| crystal | symmetry | expt. | functional | volume [Å³ per atom] |
|---|---|---|---|---|
| MnN2Sc | P4/mmm, tetragonal | - | r2SCAN | 10 |
| AlMo4N5 | P3m1, trigonal | - | r2SCAN | 10 |
| CaCd2Cl6 | P-31m | - | r2SCAN | 26 |
| K4LiSn2N3 | P21 | - | r2SCAN | 27 |
| Co2Sc2Se5 | C2/m, monoclinic | - | r2SCAN+rVV10 | 23 |
| In2Ni | Fm-3m, cubic | - | r2SCAN | 20 |
| cupric oxide | C2/c, monoclinic | CuO (Cc): volume 10.19 Å³/atom (diffraction) | r2SCAN+U | 10 |
| AuGd2PdSe5 | P1, triclinic | - | r2SCAN+rVV10 | 24 |
| CoGeMn | P6_3mc, hexagonal | - | r2SCAN | 13 |
| CoI7TiY | C2/m, monoclinic | - | r2SCAN+U+rVV10 | 38 |
| FePt6Cu | Fm-3m | - | r2SCAN | 15 |
| SrTiCu | I4/mmm | - | r2SCAN | 28 |